{"formula": "InGaAsSb", "sg": "P3m1", "xc": "GGA-PBE", "volume per atom [Å^3/atom]": 30.0}
{"formula": "BaSrHfSnO₆", "sg": "F-43m", "xc": "GGA-PBE", "volume per atom [Å^3/atom]": 14.4}
{"formula": "Ge₄Sn₂S₄TeSe", "sg": "Amm2", "xc": "GGA-PBE", "volume per atom [Å^3/atom]": 24.1}
{"formula": "TiSi3O8", "sg": "R3m", "xc": "MACE-MPA-0 (machine-learned potential)", "volume per atom [Å^3/atom]": 19.0}
{"formula": "InGaPSb", "sg": "P222₁", "xc": "r²SCAN", "volume per atom [Å^3/atom]": 27.2}
{"formula": "SiSn", "sg": "Cm", "xc": "revTPSS", "volume per atom [Å^3/atom]": 21.0}
{"formula": "Pb₄ZnSnTe₆", "sg": "P-3m1", "xc": "GGA-PBE", "volume per atom [Å^3/atom]": 33.0}
{"formula": "SnCdSe₂", "sg": "R3m", "xc": "PET-OMAD-S (machine-learned potential)", "volume per atom [Å^3/atom]": 28.4}
{"formula": "Nb₂S₃Se", "sg": "P3m1", "xc": "PBE+D3(BJ)", "volume per atom [Å^3/atom]": 19.4}
{"formula": "Ag3BS3", "sg": "R-3c", "xc": "GGA-PBE", "volume per atom [Å^3/atom]": 20.9}
{"formula": "SrMg₂", "sg": "P6₃/mmc", "xc": "DFT-LDA", "volume per atom [Å^3/atom]": 29.1, "measured": "volume = 31.40 Å³/atom (diffraction)"}
{"formula": "YSc₂InN₄", "sg": "I-4m2", "case": "-1.6% strain applied along the [110] axis", "xc": "PET-OMat-S (machine-learned potential)", "volume per atom [Å^3/atom]": 12.7}